Computed values

wurtzite GaP, (11-20) surface, 5.8 Å film / PBE / theoretical E_gap 1.15 eV; vs measured: GaP (P63mc): band gap 2.19 eV (nanostructure, film, 10 K, photoluminescence excitation)
NbWO4 [Cmmm] / PBEsol / average volume per atom 11.3 Å3/atom
orthorhombic Ni2AuSn [Cmcm] / PET-OMat-S (machine-learned potential) / average volume per atom 14.9 Å3/atom
tetragonal CsRbFCl [P4mm], (110) surface, 9.5 Å film / r2SCAN / electron affinity 0.73 eV
ordered TiSnTe0.5S1.5Se2, two-dimensional structure / PBE / theoretical E_gap 0.00 eV
tetragonal NaFeAs [P4/nmm], (100) surface, 5.8 Å film / WC (remark: doubtful) / theoretical E_gap 0.00 eV
hexagonal TiMoS2Te2 [P-6m2] / rev-vdW-DF2 / a-axis length 3.309 angstrom / c-axis lattice parameter 13.61 angstrom
cubic ZnO [F-43m], (110) surface, 8.1 Å film / HSE06@PBE / IP 7.39 eV; vs measured: ZnO (P63mc): ionisation energy 7.82 eV (photoemission threshold)
InAs, (10-10)-oriented film, about 8 Å thick / PBE / theoretical E_gap 0.79 eV
trigonal PtNiAl3 [P3m1], (11-20) surface, 8.2 Å film / WC / work function 4.59 eV
Ga2AlAs3 [Imm2], (010) surface, 18.1 Å film / PBEsol / IP 5.10 eV
orthorhombic Mn3ZnCo2Ga2N2 [Fmmm] / PBEsol (remark: doubtful: it includes the strain energy of another functional's geometry) / ΔEf -0.12 eV atom⁻¹